Ti2Os4SnGe (P4/mmm) by HSE -> computed E_gap 0.63 eV
Ca2ErTaO6 (P21/c), (001) surface by band alignment (HSE06, as a correction to r2SCAN) (remark: from the mean of two faces 1.2 eV apart; about 1.1 eV more on a face of like energy; 4f levels left out) -> HSE06 hole injection barrier from GaAs 1.11 eV
Y3AlN (Pm-3m) by r²SCAN -> theoretical density 4.71 g/cm^3, energy relative to competing phases -74 meV per atom, crystal binding energy relative to isolated atoms 5.21 eV/atom, DOS at the Fermi level 0.40 per eV per atom
PbCuO2 (Imma) by HSE -> maximum local moment m_max 0.70 μB, saturation magnetization 0.00 T, energy of the lowest non-ferromagnetic order relative to the ferromagnetic state -42 meV per magnetic atom
lithium rhodium hydride Li4RhH5 (I4/m) by r2SCAN+rVV10 -> V/N 7.8 A^3/atom; vs experiment: Li4RhH5 (Cmcm): volume 7.78 Å³/atom (diffraction)
zinc indium titanium oxide ZnIn2TiO6 (R3) by r²SCAN -> E_f -2.19 eV/atom
Rh-Zn-Al compound Rh2ZnAl (Fm-3m), (110) surface by r²SCAN -> H2O adsorption energy (r2SCAN) -0.40 eV
VRh2Al4 (I4/mmm) by r²SCAN -> maximum local moment m_max 2.11 μB, saturation magnetization 0.00 T, absolute spin polarisation at the Fermi level 0.00 %, energy of the lowest non-ferromagnetic order relative to the ferromagnetic state -244 meV per magnetic atom
sodium lithium zinc sulfide Na2Li2Zn3S5 (R3m) by r²SCAN -> E_f -1.20 eV/atom
CsKAl6O4N4 (C222) by r2SCAN+rVV10 -> shear modulus G 63 GPa, Young modulus 163 GPa
indium aluminum bromide InAlBr6 (R3) by HSE -> computed E_gap 4.06 eV
MgRuP (Pnma) by r²SCAN -> formation energy E_f of the most favorable swap defect between two different elements 2.02 eV